Simulation summary

crystal, symmetry, case, experiment, method, calculated band gap [eV]
BaGe2As2, P42mc, -, -, HSE06, 0.71
InGa3N4, Cm, -, "In0.25Ga0.75N (alloy, wurtzite, P63mc): band gap = 2.71 eV (film, spectroscopic ellipsometry)", DD-r²SCANH with spin-orbit coupling, 2.50
RbBi(CO3)2, P21, -, -, HSE06, 5.53
orthorhombic BO, "Pnnm, No. 58", start: r²SCAN, -, GW (G0W0@r²SCAN), 5.80
orthorhombic RbTcN2, "Cmce, No. 64", -, -, r²SCAN, 0.00
γ-BiB3O6, -, -, BiB3O6 (C2): band gap = 4.55 eV (single crystal), HSE06, 4.93
monoclinic NH4In4IBr4, "Cm, No. 8", -, -, r²SCAN+rVV10, 1.73
Y2Cu2O5, P-62m, -, -, r²SCAN+U, 0.24
rhombohedral Zn2In3GaO8, "R-3m, No. 166", -, -, HSE06, 3.13
Zr3SiO8, I-42m, -, -, HSE06, 5.66
rhombohedral Mg3BeS4, "R3m, No. 160", -, -, r²SCAN, 2.53
LaIn(BO3)2, R-3, -, -, r²SCAN, 4.74
monoclinic CuVF4, "P21/c, No. 14", -, -, HSE06, 0.23
(PH4)Cl·3HF, R3, -, -, HSE06, 7.04
rhombohedral Na2LiTaNb2O6, "R3m, No. 160", -, -, r²SCAN, 0.00
monoclinic TiV2O7, "C2/c, No. 15", -, -, r²SCAN+U, 2.67
tetragonal Hf3ReRh2, "P4/mmm, No. 123", -, -, r²SCAN, 0.00
hexagonal WSeS, "P-6, No. 174", -, "WSeS (P3m1): optical gap = 1.84 eV (film, 1 layer, photoluminescence band centre)", r²SCAN+rVV10, 0.94
GdRuBe2B2, Pbam, -, -, r²SCAN, 0.00
Sc6Ti2O13, Amm2, -, -, LDA, 2.98
monoclinic In2Te3Se2, "C2/m, No. 12", -, -, G0W0 with spin-orbit coupling, 1.68
Mg6Be24Se25S5, P-4m2, -, -, r²SCAN+rVV10, 2.57
orthorhombic ZnInVO4F2, "Pna21, No. 33", -, -, HSE06, 4.73
Cs6Sr2Si2S8IBr, P21, -, -, HSE06, 4.08
WFe7Al12Si10, R3, -, -, HSE06, 0.00
orthorhombic CdGa4ON4, "Cmc21, No. 36", -, -, r²SCAN, 1.43
cubic Si(SeO3)2, "Pa-3, No. 205", -, -, r²SCAN+rVV10, 5.00
rutile TiO2, P42/mnm, -, band gap = 3.03 eV (rutile), DD-r²SCANH, 3.45
cubic W3Mn, "Fm-3m, No. 225", -, -, HSE06, 0.00
orthorhombic ThPtSb3, "Pbcm, No. 57", -, -, r²SCAN, 0.00
monoclinic TlAgGeTe3, "Cc, No. 9", -, -, HSE06, 1.03
ThTiO4, I41/a, -, -, HSE06, 5.46